WC run on MgNb2O6 (Pbcn), +2.25% shear strain between [100] and [010] finished: calculated minimum direct band gap = 3.544 eV; vs measured: unstrained MgNb2O6 (Pbcn): optical gap = 4.2 eV (single crystal, 15 K, optical absorption edge)
HSE06@PBE run on AlB5N5P (Amm2) finished: calculated minimum direct band gap = 2.123 eV